CaCu3Ir4O12 (Im-3): theory against experiment

Lattice constant a: calculated: r2SCAN 7.445 Å | measured: 7.474 Å